DFT results

We ran GFN1-xTB (tight binding) on Mo2S3Se in Pmn21 (remark: doubtful: it relaxed to a cell whose proportions differ from the given one's by over 8%) and found that its calculated min. direct gap is 0.876 eV.
We ran optB88-vdW on SnTaS2Se2 in P3m1 and found that its D(E) averaged from about 0.2 eV below to about 0.2 eV above EF is 0.497 states/eV per atom.
We ran revPBE on phenacite-type germanium nitride and found that its calculated VBM–CBM gap is 2.38 eV.
We ran r²SCAN on RbH8InN4 in P4/n (+1.5% biaxial strain in the (001) plane) and found that its electron effective mass is 0.43 m_0.
We ran optB88-vdW on Bi2Cd2S4IBr in Cm (+3.6% biaxial strain in the (001) plane) and found that its reciprocal of the direction-averaged inverse hole effective mass is 1.258 m_0.
When AuInS in Cmme is calculated with GGA-PBE (remark: doubtful: it relaxed to a cell whose proportions differ from the given one's by over 8%), the E_f is -0.09 eV atom⁻¹.
We ran GGA-PBE on tetracalcium trialuminate in I-43m and found that its mean atomic volume is 15.2 Å^3/atom. As measured, it has a volume of 15.12 Å³/atom (diffraction).
When SnHfO4 in Cmmm (+2.4% uniaxial strain along [001]) is calculated with PET-MAD-S 1.6+D3(BJ) (machine-learned potential) (remark: without LO-TO splitting), the highest phonon wavenumber at q = 0 (without LO–TO splitting) is 782 1/cm.
When AlCo2Ti in P4/mmm is calculated with GGA-PBEsol, the D(E) averaged from about 0.2 eV below to about 0.2 eV above EF is 0.609 states/eV per atom, the ⟨vF⟩ is 2.778 10⁵ m/s, the spin polarisation of the electronic states near the Fermi level is 32.19 % and the maximum local spin moment is 0.561 Bohr magnetons. Experiment gives AlCo2Ti (Fm-3m) an ordered moment of 0.35 μB (for Co).
We ran r²SCAN on AlSnAsSe in P4/mmm and found that its D(E) averaged from about 0.2 eV below to about 0.2 eV above EF is 0.232 states/eV per atom and its ⟨vF⟩ is 10.36 10⁵ m/s.
When Mn3Co6Ga2Sb in P-3m1 is calculated with PET-OMat-S (machine-learned potential), the K0 is 183 GPa.
We ran GGA-PBE on Ni3Pd2 in Immm (spins ferromagnetic) and found that its mean atomic volume is 12.8 Å^3/atom.
When Hg2Pb2S3Se in P3m1 (at 1.5 GPa) is calculated with GGA-PBEsol, the calculated min. direct gap is 0.261 eV.
When platinum(II) oxide in P4_2/mmc is calculated with r²SCAN (remark: doubtful: two programs disagree under PBEsol), the mean atomic volume is 13.0 Å^3/atom. Experiment gives PtO (P42/mmc) a volume of 12.34 Å³/atom (diffraction).
When Ge2SSe in Pmn2_1 is calculated with rev-vdW-DF2 (remark: without LO-TO splitting), the highest phonon wavenumber at q = 0 (without LO–TO splitting) is 291 1/cm.
We ran GGA-PBEsol on Al2Ga2GeO8 in C2/m (remark: without LO-TO splitting) and found that its highest phonon wavenumber at q = 0 (without LO–TO splitting) is 855 1/cm.